Computed values

When WC-type MoP is calculated with PBEsol (remark: without LO-TO splitting), the top optical phonon is 412 cm-1. Measurements on it find a highest zone-centre phonon of 409 cm⁻¹ (single crystal, Raman at room temperature).
We ran PET-MAD-S 1.6+D3(BJ) (machine-learned potential) on TiSnSe4 (P3m1) (+2.25% strain along the [0001] axis, no transverse cell relaxation) and found that its lowest optical phonon at the zone centre (negative if imaginary) is 20.15 cm⁻¹.
We ran LAK on Cr3GaN (Pm-3m) (on the lattice of Co3GaN) and found that its calculated band gap is 0.00 eV.
When ordered Sn0.5Si0.5O2 (P2_1) is calculated with PBE (remark: doubtful), the hole mass (harmonic mean over directions) is 4.384 m_e.
We ran r2SCAN+D3(BJ) on AlPS4 (I222) (ε_biax = +2.4% in the (001) plane, all other strains zero) and found that its mean distance to the nearest neighbour is 2.091 Å, its shortest distance from S to its first shell of neighbours is 2.056 Å and its longest distance from S to its first shell of neighbours is 2.267 Å.
When monoclinic CoAs2 (strained +1.5% in shear between [010] and [001]) is calculated with PBE, the calculated band gap is 0.17 eV. Experiment gives unstrained CoAs2 (P21/c) a band gap of 0.35 eV (thermal gap, approximate).
When ordered Mg0.5Zn0.5O (P3m1) (biaxially strained by +1.5% in the (0001) plane) is calculated with PBEsol, the hole mass (harmonic mean over directions) is 0.821 m_e, the energy relative to the unstrained cell is 3.926 meV/atom and the mean in-plane stress, positive in tension is 3.684 GPa.
We ran MACE-MPA-0 (machine-learned potential) on Nb3RuN4 (P3m1) (remark: doubtful: it relaxed to a cell whose proportions differ from the given one's by over 8%) and found that its volume is 11.4 Å³/atom.
When SnSi2CGe2 (Imm2) (+2.4% uniaxial strain along [010]) is calculated with LDA, the density of states within about 0.2 eV of the Fermi level is 0.021 states/eV per atom, the energy relative to the unstrained cell is 5.497 meV/atom and the uniaxial stress, positive in tension is 3.940 GPa.
We ran PBE on AgCrSe2 (R3m) (biaxially strained by +1% in the (0001) plane) and found that its largest spin moment on one atom is 2.854 μB, its energy relative to the unstrained cell is 1.158 meV/atom and its mean in-plane stress, positive in tension is 0.856 GPa. When unstrained AgCrSe2 (R3m) is measured, the ordered moment is 2.7 μB (for Cr, neutron diffraction).
When ordered GaTe0.75Se0.25 (P3m1) is calculated with r2SCAN (remark: doubtful: it includes the strain energy of another functional's geometry), the energy of formation is -0.48 eV/atom.
We ran rigid-ion Morse (force field) on Mn2ZrSnO6 (R3) and found that its shear modulus (Hill average) is 90.92 GPa, its Young's modulus (Hill average) is 231.8 GPa, its elastic constant C11 is 285.8 GPa, its elastic constant C12 is 106.0 GPa, its elastic constant C13 is 123.7 GPa and its elastic constant C33 is 262.9 GPa.
When SrFI (P4/nmm) is calculated with LDA (VWN), the hole mass (harmonic mean over directions) is 0.824 m_e.
We ran TPSS on Ti3TaSi4 (Pmmm) and found that its energy of formation is -0.51 eV/atom.
We ran PBEsol on Ba4BiAsSb2O12 (I4/mmm) (+2% uniaxial strain parallel to [001]) and found that its density of states within about 0.4 eV of the Fermi level is 0.071 states/eV per atom, its energy relative to the unstrained cell is 3.002 meV/atom and its uniaxial stress, positive in tension is 3.326 GPa.
We ran rev-vdW-DF2 on TaWS4 (P-6m2) (biaxially strained by -1% in the (0001) plane) and found that its calculated band gap is 0.00 eV.
We ran PBE on In5PAs2Sb2 (R3m) (biaxially strained by -3% in the (0001) plane) and found that its calculated band gap is 0.00 eV.
We ran r2SCAN on ordered Sn0.75Si0.25O2 (Cmmm) (under 20 GPa) and found that its hole mass (harmonic mean over directions) is 1.442 m_e.
We ran HSE06@PBE on Pd3Nb2Se8 (Pbam) (biaxially strained by +2% in the (001) plane) and found that its calculated smallest direct gap is 1.232 eV.
When W2SiC (P4/mmm) is calculated with LDA, the calculated band gap is 0.00 eV.
When TaNb2C3 (P-6m2) is calculated with LDA (remark: doubtful: it includes the strain energy of another functional's geometry), the energy of formation is -0.22 eV/atom.
We ran PBE+U on Y2CoTiO6 (P2_1/c) and found that its energy of formation is -3.33 eV/atom.
When MgCo3O4 (P3m1) is calculated with PBEsol, the energy of formation is -1.14 eV/atom.
When Ta2W3CN4 (P-6m2) (biaxially strained by +2% in the (11-20) plane) is calculated with r2SCAN (remark: doubtful), the energy relative to the unstrained cell is 20.12 meV/atom.
When Ag2InCrF7 (Imma) is calculated with PBE+U, the largest spin moment on one atom is 3.660 μB.
We ran LDA on CsKWF6 (P4_2/mmc) and found that its volume is 16.4 Å³/atom.
We ran rigid-ion Morse (force field) on Ba2SrTi3O9 (Amm2) (remark: doubtful) and found that its volume is 12.6 Å³/atom.
When GaAlAsSb (Pmm2) is calculated with PET-OMat-S (machine-learned potential), the energy of formation is -0.24 eV/atom.
We ran PBEsol on ordered In0.5Ga0.5N (P3m1) (-1% uniaxial strain parallel to [11-20]) and found that its volume is 13.3 Å³/atom.
When B2PN (P-4m2) (biaxially strained by -1.6% in the (001) plane) is calculated with HSE06, the calculated smallest direct gap is 1.392 eV.
We ran r2SCAN on CuCoNiF6 (P4_2nm) and found that its net moment is 0.00 μB/atom.
We ran PBE on Sn3Si5 (Pm) (remark: doubtful: the gap is so narrow that the bands may be crossed or inverted) and found that its calculated smallest direct gap is 0.057 eV.